DD-r2SCANH with spin-orbit coupling run on PtAgO2 [P2/m, monoclinic] finished: DD-r2SCANH minimum direct gap minus fundamental gap = 0.26 eV
G0W0 with the Wannier-Mott model (from r2SCAN) run on Mo2Te3Se [P3m1] (remark: estimated for the indirect exciton, with the direct one at 1.00 eV, and with the binding by the Wannier-Mott model) finished: calculated optical band gap (G0W0-BSE) = 0.91 eV
r2SCAN meta-GGA run on ordered Hf0.5Zr0.5W2(311) slab [F-43m, cubic] finished: Ead (intact H2, r2SCAN) = -0.57 eV
r2SCAN meta-GGA run on Pd32Fe31Ti [I4/mmm, tetragonal] finished: modulus of rigidity (G) = 73 GPa, Young's modulus E = 192 GPa
r2SCAN meta-GGA run on iridium diboride [C2/m, monoclinic] finished: ΔEf = -0.05 eV per atom
r2SCAN, from the Fermi surface run on YCr2Al20 [Fd-3m] finished: ⟨ωp⟩ = 2.97 eV
r2SCAN+U (on a learned potential's structures, which DFT didn't relax again where its forces were small, with any size correction from that potential's own relaxations) run on calcite-type ferric borate finished: O vacancy migration barrier along the lowest-energy path = 1.01 eV
r2SCAN meta-GGA run on Hf2GeSb3 [P-4m2, tetragonal] finished: mean linear thermal expansion coefficient at 300 K within the full quasi-harmonic approximation (r2SCAN) = 11.9 10⁻⁶/K, percentage of the positive CTE contribution offset by negative-Grüneisen modes at 300 K (r2SCAN) = 0.00 %
r2SCAN meta-GGA run on titanium mononitride finished: elongation of the Wulff shape = 1, flatness of the Wulff polyhedron = 1, ⟨γ⟩_Wulff = 1.516 J/m2, formation energy ΔEf for a 5 nm crystallite = -1.809 eV per atom
r2SCAN+D4 run on rhombohedral Bi2Te3 [R-3m] finished: modulus of rigidity (G) = 17 GPa, Young's modulus E = 42 GPa; vs lab value: shear modulus 18 GPa (polycrystal, 300 K, resonant ultrasound), Young's modulus 47 GPa (polycrystal, 300 K, resonant ultrasound)
r2SCAN+rVV10 run on Hg2CuBSe4(102) slab [I-4, tetragonal] finished: specific surface energy = 0.39 J/m2
r2SCANh run on Y27CN26 [Fm-3m] finished: average volume per atom = 14.7 Å3/atom
the study of a defect (r2SCAN, against HSE06's band edges) run on ecandrewsite (zinc metatitanate), Zn-site Ag (Ag_Zn) finished: defect formation energy (DFE) with EF at the center of the band gap, under defect-favoring growth conditions = 1.35 eV
r2SCAN meta-GGA run on Sn4Li15 [I-43d, cubic] finished: mass per unit volume = 2.69 g/cm3, energy above the lowest-energy combination of other phases = 2 meV per atom, cohesive energy Ec = 2.34 eV per atom, N(EF) = 0.31 per eV per atom
r2SCAN+U run on Mo2Y5LiO12 [Cm, monoclinic] finished: ΔEf = -3.28 eV per atom
r2SCAN meta-GGA run on CdIn4As4S [R3m] finished: magnetic moment per atom = 0.00 Bohr magnetons per atom
r2SCAN meta-GGA run on GaCo4Fe2Si [R-3m, rhombohedral] finished: average volume per atom = 11.2 Å3/atom
r2SCANh run on Ca7GaMo8O32 [P1] finished: ΔEf = -2.60 eV per atom
r2SCAN+U+rVV10 run on CrTlO3 [Pnma, orthorhombic] finished: average volume per atom = 11.0 Å3/atom
r2SCAN+rVV10 run on Tl2ZnSnS4 [I-42m] finished: lowest E_f (antisite pair) = 0.49 eV
HSE06 hybrid DFT run on SrLa17Sc6O36 [P1] finished: calculated band gap = 1.30 eV
HSE06 hybrid DFT run on ordered Mg0.25Zn0.75Se [I-42m, tetragonal] finished: calculated band gap = 2.68 eV
HSE06 hybrid DFT run on NaAg4F5 [I4/mmm] finished: calculated band gap = 1.54 eV
r2SCAN+U run on MnCu16Ca15O32 [I4/mmm, tetragonal] finished: modulus of rigidity (G) = 67 GPa, Young's modulus E = 172 GPa
r2SCAN meta-GGA run on Ag4Sc [I4/m, tetragonal] finished: magnetic moment per atom = 0.00 Bohr magnetons per atom
DD-RSH-CAM with spin-orbit coupling run on La2PbTe4 [I-42d, tetragonal] finished: calculated DD-RSH-CAM direct–fundamental gap difference Eg,dir − Eg = 0.00 eV
r2SCAN meta-GGA run on lithium zinc orthogermanate [Pc, monoclinic] finished: modulus of rigidity (G) = 45 GPa, Young's modulus E = 117 GPa
band alignment in G0W0 (on r2SCAN's bands) run on BaAl2O7B2(0001) slab [R32, rhombohedral] (remark: about 2.4 eV more on a face of like energy) finished: ionisation energy of the most stable surface (G₀W₀) = 6.46 eV, G0W0 electron affinity of the most stable surface = -1.56 eV
G0W0 with spin-orbit coupling run on Be2Sr3O5 [P2_1/c, monoclinic] finished: calculated band gap = 6.54 eV
r2SCAN meta-GGA run on CaBi6O20P4 [P-1, triclinic] finished: modulus of rigidity (G) = 41 GPa, Young's modulus E = 102 GPa
r2SCAN meta-GGA run on Fe4ZrY(110) slab [F-43m, cubic], slab: large finished: energy of carbon adsorption with the regularized-restored SCAN (r²SCAN) functional = 0.83 eV, energy of oxygen adsorption with the regularized-restored SCAN (r²SCAN) functional = -2.90 eV, E_ads(C) − E_ads(O) (r2SCAN) = 3.733 eV
derived from HSE06, and from the study of self-trapping (r2SCAN, with the carrier's self-interaction removed), with any spin-orbit correction run on Al2Se2S [Cc, monoclinic] finished: calculated energy gap, corrected for any spin-orbit coupling, minus the depth of the self-trapped hole (STH) state measured from the VBM = 2.99 eV